Simulation summary

monoclinic AlTa$_5$ in C2/m, no. 12, at 3 GPa | MACE-MPA-0 (machine-learned potential) | cell volume per atom: 17.5 Å3/atom
tetragonal Ru$_2$PtNiBa$_2$Ge$_4$ in P$\bar{4}$m2, no. 115, +2.25% biaxial strain parallel to (001) | PBEsol | cell volume per atom: 20.5 Å3/atom
rocksalt lanthanum monosulfide in Fm$\bar{3}$m, no. 225 | WC | cell volume per atom: 24.6 Å3/atom [experiment: volume = 25.08 Å³/atom (diffraction)]
hexagonal krypton in P6$_3$/mmc, no. 194 | HSE06+D3 | cell volume per atom: 56.6 Å3/atom
rhombohedral GaScB$_2$O$_6$ in R$\bar{3}$, no. 148 | r2SCAN | cell volume per atom: 9.3 Å3/atom
cubic GaTi$_4$S$_8$ in F$\bar{4}$3m, no. 216 | MS0 | cell volume per atom: 19.1 Å3/atom
ZrRuCoIn in F-43m | PBEsol | cell volume per atom: 15.6 Å3/atom
Sc2Rh4ZnGe in R-3m | r2SCAN | cell volume per atom: 14.7 Å3/atom
orthorhombic Sn$_3$FeMn$_2$ in Cmmm, no. 65 | r2SCAN (remark: doubtful) | cell volume per atom: 19.5 Å3/atom
D024 Pd$_3$Hf in P6$_3$/mmc, no. 194 | LDA | cell volume per atom: 15.1 Å3/atom [experiment: volume = 15.57 Å³/atom (diffraction)]
monoclinic SnHgAs$_2$ in Cm, no. 8 | SevenNet-0 (machine-learned potential) | cell volume per atom: 30.2 Å3/atom
orthorhombic CuMn$_3$ in Pmmn, no. 59, uniaxial strain ε = -1.5% along [001] | PBEsol (remark: doubtful) | cell volume per atom: 10.6 Å3/atom
tetragonal Pt$_5$Mg$_2$P$_2$ in P4/mmm, no. 123 | MS-B86bl | cell volume per atom: 15.3 Å3/atom
rhombohedral Ru$_7$V$_6$ in R$\bar{3}$m, no. 166, uniaxial strain ε = +1.5% along [0001] | PBEsol | cell volume per atom: 13.2 Å3/atom
YMnNi4 in F-43m | PET-OMat-S (machine-learned potential) | cell volume per atom: 13.8 Å3/atom
hexagonal Co$_3$Fe in P$\bar{6}$m2, no. 187 | PBEsol | cell volume per atom: 10.6 Å3/atom
monoclinic Bi$_2$AsSe$_2$ in C2/m, no. 12, at 4 GPa | PET-OMAD-S+D3(BJ) (machine-learned potential) | cell volume per atom: 23.4 Å3/atom
orthorhombic strontium pyroniobate in Cmc2$_1$, no. 36, -1.5% biaxial strain parallel to (001) | PBEsol | cell volume per atom: 13.5 Å3/atom [experiment: unstrained Sr2Nb2O7 (Cmc21): volume = 13.58 Å³/atom (diffraction)]
tetragonal Bi$_2$ZnCdLa$_2$O$_2$ in P$\bar{4}$m2, no. 115 | BEEF-vdW | cell volume per atom: 24.1 Å3/atom
orthorhombic Ni$_4$Au$_5$Pd in Cmmm, no. 65 | r²SCAN+rVV10 | cell volume per atom: 14.3 Å3/atom
monoclinic PbTl$_2$Br$_4$ in C2/m, no. 12, uniaxial strain ε = -1.2% along [100] | HSE06 | cell volume per atom: 38.0 Å3/atom
monoclinic C$_{18}$H$_{10}$Cl$_2$P$_2$O$_4$ in P2$_1$/c, no. 14 | r²SCAN+D3(BJ) | cell volume per atom: 11.0 Å3/atom
tetragonal Al$_3$Ni$_2$Co in P4/mmm, no. 123 | OFR2 | cell volume per atom: 11.5 Å3/atom
monoclinic Hf$_2$S$_2$SeTe in Cm, no. 8, at 2 GPa | rev-vdW-DF2 | cell volume per atom: 23.7 Å3/atom
tetragonal iron(II) telluride in I4/m, no. 87 | SevenNet-l3i5 (machine-learned potential) | cell volume per atom: 20.8 Å3/atom [experiment: FeTe (P63/mmc): volume = 17.67 Å³/atom (diffraction)]
trigonal Ca$_2$CN$_2$H$_2$ in P$\bar{3}$m1, no. 164 | PBEsol | cell volume per atom: 13.7 Å3/atom
rhombohedral BAl$_4$PSb$_4$ in R3m, no. 160 | r2SCAN | cell volume per atom: 25.4 Å3/atom
hexagonal GaTi$_4$SiC$_2$ in P$\bar{6}$m2, no. 187 | r²SCAN+SOC | cell volume per atom: 13.2 Å3/atom
Ti2PtAl3 in P63/mmc, +1% biaxial strain in the (0001) plane | MACE-MPA-0 (machine-learned potential) | cell volume per atom: 16.1 Å3/atom
cubic Ir$_6$Y$_2$B in Fm$\bar{3}$m, no. 225, +1% biaxial strain parallel to (001) | PBEsol | cell volume per atom: 15.2 Å3/atom
orthorhombic yttrium chromite in Pnma, no. 62, uniaxial strain ε = -0.8% along [100] | PET-OMat-S (machine-learned potential) (remark: not the ground state) | cell volume per atom: 11.3 Å3/atom
epsilon-iron monosilicide, at 8 GPa | r2SCAN | cell volume per atom: 10.4 Å3/atom